First-principles data

[SCAN] γ-Nb4N3 in I4/mmm: density of states within about 0.2 eV of the Fermi energy = 0.349 states/eV per atom
[DFT-r2SCAN] γ-MoC in P-6m2 (remark: without LO-TO splitting): maximum zone-center phonon frequency (no LO-TO splitting) = 607 1/cm
[DFT (LDA)] Ta2WN3 in R32: V/N = 10.2 Å³/atom
[HSE06@PBE] CdZn5S6 in P3m1, at 1 GPa: calculated electronic band gap = 2.68 eV
[DFT-r2SCAN] Zn4HfSiO8 in I-4 (remark: doubtful): directional harmonic mean hole mass ⟨1/m_h*⟩⁻¹ = 3.393 m_e
[DFT-PBE] SnMgO2, sheet, +3% uniaxial strain along a shortest lattice vector, other dimensions held: strain energy per atom = 5.552 meV/atom, σ_2D (uniaxial, tensile positive) = 1.575 N/m
[DFT-PBEsol] MnZnO3 in R32, -1.5% biaxial strain in the (0001) plane: calculated electronic band gap = 1.18 eV
[DFT-PBE] calcium cyanamide in R-3m: a-axis lattice constant = 3.722 Å, c = 14.87 Å, ρ_calc = 2.237 g/cm³, mean NN distance = 1.548 Å; vs experimental value: a = 3.701, c = 14.714 Å (diffraction), density = 2.29 g/cm³ (given as specific gravity)
[DFT-PBEsol] ScBi2GaO6 in R3, -1.5% uniaxial strain along [0001], other dimensions held: mean NN distance = 2.060 Å, smallest first-neighbour distance of bismuth = 2.319 Å, distance from Bi to its farthest first-shell neighbor = 2.466 Å
[optB88-vdW] InAlC in F-43m: calculated electronic band gap = 0.00 eV
[PET-OMat-S (machine-learned potential)] Cs4PdNiBi4 in C2/m: V/N = 42.5 Å³/atom
[DFT-r2SCAN] smithsonite (zinc carbonate) in R-3c, at 5 GPa: directional harmonic mean hole mass ⟨1/m_h*⟩⁻¹ = 1.624 m_e
[DFT-PBE] Zn2HfZrO6 in P4/mmm (remark: doubtful): density of states within about 0.2 eV of the Fermi energy = 0.229 states/eV per atom
[RPBE] Hg2AsI in R3m (remark: doubtful: it relaxed to a cell whose proportions differ from the given one's by over 8%): V/N = 42.6 Å³/atom
[PET-OMAD-S (machine-learned potential)] Ag2Cd in I4/mmm, +1.5% biaxial strain in the (001) plane (remark: without LO-TO splitting): maximum zone-center phonon frequency (no LO-TO splitting) = 138 1/cm
[DFT-PBE] Sb2S2Te in I4/mmm, at 1 GPa: change in cell volume = -2.029 %